DFT results

With DFT-PBE, we obtain for SnGeSiO6 [#3] an electron effective mass of 0.49 m_0.
With DFT-PBE, we obtain for ordered W0.75Mo0.25 [#10] an electronic DOS in a window of about ±0.2 eV centered on the Fermi energy of 0.490 states/eV per atom.
Calculations on Ni2Mn3O7 [#63] with PBE+U yield a lattice parameter a of 18.61 Å, a b of 5.144 Å and a lattice parameter c of 5.445 Å.
With DFT-PBE, we obtain for zinc blende AlN (+2% biaxial strain in the (111) plane) a volume per atom of 11.1 A^3/atom. As measured, unstrained AlN (P63mc) has a volume of 10.43 Å³/atom (diffraction).
With DFT (LDA), we obtain for As [#194] (remark: doubtful) an electronic DOS in a window of about ±0.4 eV centered on the Fermi energy of 0.390 states/eV per atom.
With DFT-PBE, we obtain for CsCl-type LiCl a ρ of 1.994 g cm⁻³, an average nearest-neighbor distance of 2.841 Å, a lattice parameter a of 3.280 Å and a minimum distance from Li to any other atom of 2.841 Å. Experiment gives LiCl (cubic, Fm-3m) a density of 2.07 g/cm³ (298 K).
With DFT-PBE, we obtain for W2VTiN2 [#20] a formation energy from the elements of -0.63 eV per atom.
With DFT-PBEsol, we obtain for FeGeSi [#46] (spins alternating (100) planes) a volume per atom of 12.8 A^3/atom.